Calculated properties

TiNbCo₄ [No. 216], (110) plane strained biaxially by +3%, remaining dimensions unchanged | revPBE | calculated band gap Eg 0.0 eV
Ba₂PdWO₆ [No. 225] | GGA-PBEsol | volume per atom 14 Å³/atom
wurtzite InN [P63mc] | DFT-LDA | compression modulus 146 GPa [experiment: bulk modulus 126 GPa (wurtzite)]
Ni2GeSi [Pmc21], +3% uniaxial strain along [001] | MACE-MPA-0 (machine-learned potential) | strain energy 4.098 meV per atom | uniaxial stress (tension positive) 3.299 GPa
pyrochlore yttrium zirconate, (001) plane strained biaxially by -2.4%, remaining dimensions unchanged | r²SCAN+rVV10 | electron band mass 0.75 m₀
Cu₂CdTiS₄ [No. 121], -2.25% isotropic strain within the (110) plane | r²SCAN | strain energy 6.929 meV per atom | mean in-plane stress σ∥ (positive = tensile) -2.454 GPa
rhombohedral lanthanum oxyfluoride [No. 166] | DFT-LDA | calculated band gap Eg 4.2 eV
HfSSe, sheet | r²SCAN | orientationally averaged effective hole mass (harmonic average) 0.217 m₀
TiGeC2 [P63mc] | PET-MAD-S 1.6 (machine-learned potential) | E_f 0.1 eV per atom
Hf₂NbN₃ [No. 139], +1.2% axial strain in the [001] direction | GGA-PBEsol | average DOS within approximately ±0.2 eV of the Fermi level 0.342 states/eV per atom | strain energy 2.715 meV per atom | uniaxial stress (tension positive) 6.457 GPa
Cd₅Zn₃SSe₇ [No. 160] | Stillinger-Weber (force field) | volume per atom 25 Å³/atom
alpha-silicon nitride, +0.5% isotropic strain within the (0001) plane | GFN1-xTB (tight binding) | volume per atom 12 Å³/atom [experiment: unstrained Si3N4 (P31c): volume 10.49 Å³/atom (diffraction)]
Na3As [P63/mmc] | DFT-LDA | volume per atom 23 Å³/atom [experiment: volume 25.17 Å³/atom (diffraction)]
Cs₂Pb₂Cl₃Br₃ [No. 115], (001) plane strained biaxially by +3%, remaining dimensions unchanged | HSE | calculated smallest direct gap 2.857 eV [experiment: unstrained CsPbBr1.5Cl1.5 (alloy, Pnma): band gap 2.6 eV (diffuse reflectance)]
ScGa₂Al₅N₈ [No. 111] | GGA-PBE | calculated density 3.930 g/cm^3 | average nearest-neighbor distance 1.929 Å | lattice constant a 4.489 Å | lattice parameter c 9.044 Å | average Sc-site bond length (4 nearest neighbors) 2.072 Å
Fe2SnSi [P-6m2] | GGA-PBEsol | total magnetic moment per atom 0.7 Bohr magnetons per atom
ScAlN₂ [No. 160], (101̄0) plane strained biaxially by +1.5%, remaining dimensions unchanged | GGA-PBEsol (remark: doubtful) | electron band mass 1.82 m₀
WMoTe₄ [No. 187] | rev-vdW-DF2 | elastic stiffness coefficient c33 46.86 GPa | elastic stiffness coefficient c44 20.86 GPa | νH 0.185
NaLaHf₂O₆ [No. 225] | SevenNet-l3i5 (machine-learned potential) | E − E(Amm2) 78.06 meV per atom
PdPt2Te3 [Cmc21], -2% biaxial strain in the (001) plane | revPBE | calculated band gap Eg 0.0 eV
WMoS₂Se₂ [No. 6] | PBE+D3(BJ) (remark: doubtful) | electron band mass 0.53 m₀
tetragonal CrB [I41/amd] | vdW-DF-C09 | average DOS within approximately ±0.2 eV of the Fermi level 0.527 states/eV per atom
Pb₂TeS [No. 166], -1.5% isotropic strain within the (0001) plane | GGA-PBE | strain energy 3.062 meV per atom | mean in-plane stress σ∥ (positive = tensile) -1.057 GPa
CoAl7 [Pmmm] | GGA-PBE | average DOS within approximately ±0.2 eV of the Fermi level 0.369 states/eV per atom